ScIrRhSi2 (space group No. 119) by r²SCAN (remark: without LO-TO splitting) → highest optical phonon frequency at Γ 532 1/cm
In2Al3PAs4 (space group I-4m2), +3.6% shear strain between [001] and [100] by r²SCAN → average nearest-neighbor distance ⟨d_NN⟩ 2.470 Å, minimum distance from In to its nearest neighbors 2.597 Å, distance from indium to the furthest atom in its first coordination sphere 2.629 Å
CaCu2Sn2 (space group C2/m) by r2SCAN+D3(BJ) → formation energy -0.34 eV per atom
CaLi2SiSTe3 (space group Cm) by mBEEF (remark: doubtful: it relaxed to a cell whose proportions differ from the given one's by over 8%) → harmonic average of the effective mass of holes over crystal directions 0.892 m_0
AgScSe2 (space group I-42d) by r2SCAN+SOC → calculated band gap E_g 1.90 eV
trititanium tetranitride (space group No. 166) by r²SCAN (remark: doubtful) → formation energy -1.49 eV per atom
Ba4ZnCd3Sn4 (space group No. 44) by r²SCAN → ρ 5.836 g/cm^3, average nearest-neighbor distance ⟨d_NN⟩ 3.095 Å, lattice constant a 4.888 Å, cell parameter along the b axis 19.62 Å, c-axis lattice parameter 8.466 Å, average bond length from Zn to its 3 closest atoms 2.765 Å
BaCu2GeS4 (space group P3121), -0.8% biaxial strain in the (0001) plane by r²SCAN → lattice constant a 6.177 Å, c-axis lattice parameter 15.56 Å, ρ 4.510 g/cm^3, average nearest-neighbor distance ⟨d_NN⟩ 2.370 Å, minimum distance from Ba to its nearest neighbors 3.156 Å, distance from barium to the furthest atom in its first coordination sphere 3.985 Å; vs experiment: unstrained BaCu2GeS4 (P3121): a = 6.209 Å (single crystal, 296 K, single-crystal X-ray diffraction); unstrained BaCu2GeS4 (trigonal): density = 4.32 g/cm³ (directly measured, not X-ray)
wurtzite CdTe (space group P63mc), +3% biaxial strain in the (11-20) plane by GGA-PBEsol → strain energy per atom 12.08 meV/atom, direction-averaged in-plane stress σ_ip (positive for tension) 1.891 GPa
NaInSe2 (space group I-42d) by AM05+SOC (remark: doubtful: it includes the strain energy of another functional's geometry) → formation energy -0.79 eV per atom
tantalum disilicide (space group No. 70), shear strain of +6.75% between the [100] and [001] directions by GGA-PBEsol → near-Fermi-level density of states (DOS, window half-width ≈ 0.2 eV) 0.328 states/eV per atom, strain energy per atom 27.88 meV/atom, σ_shear 9.034 GPa
NbZn2Al (space group No. 123) by LDA → near-Fermi-level density of states (DOS, window half-width ≈ 0.2 eV) 0.240 states/eV per atom, average band velocity magnitude at E_F 6.547 10⁵ m/s
Zn3SeC3 (space group P-6m2) by LDA → volume per atom 12.2 Å3/atom
YTiInGa (space group No. 216) by HSE (remark: not the ground state) → near-Fermi-level density of states (DOS, window half-width ≈ 0.2 eV) 0.390 states/eV per atom, near-E_F spin polarization 18.15 %, largest local spin magnetic moment μ_spin 1.599 μB
MgGePAs (space group No. 24) by HSE → calculated band gap E_g 1.96 eV
TaVC2 (space group No. 59) by GGA-PBEsol → formation energy -0.57 eV per atom
Cu2Si (space group No. 189) by PET-MAD-S 1.6 (machine-learned potential) → formation energy 0.00 eV per atom
TiTa4 (space group No. 166), -3.6% isotropic strain within the (0001) plane by mBEEF → volume per atom 16.6 Å3/atom
MnNi4 (space group Immm) by r²SCAN (remark: without LO-TO splitting) → highest optical phonon frequency at Γ 284 1/cm
Ga8NP7 (space group No. 115) by optB88-vdW (remark: doubtful: it includes the strain energy of another functional's geometry) → formation energy -0.37 eV per atom
In2Al2PSb2As (space group No. 25) by GGA-PBEsol → formation energy -0.17 eV per atom
Nb3WS8 (space group No. 166) by r2SCAN+D3(BJ) → ρ 5.163 g/cm^3, average nearest-neighbor distance ⟨d_NN⟩ 2.444 Å, lattice constant a 6.649 Å, c-axis lattice parameter 18.12 Å, average bond length from Nb to its 6 closest atoms 2.468 Å, average bond length from W to its 6 closest atoms 2.428 Å
BaSrCdCl6 (space group No. 44) by GAM → average high-frequency dielectric constant 3.146, isotropically averaged refractive index n(λ → ∞) 1.774
ZnCd3Te4 (space group No. 38) by GGA-PBEsol (remark: doubtful) → average high-frequency dielectric constant 8.286, isotropically averaged refractive index n(λ → ∞) 2.878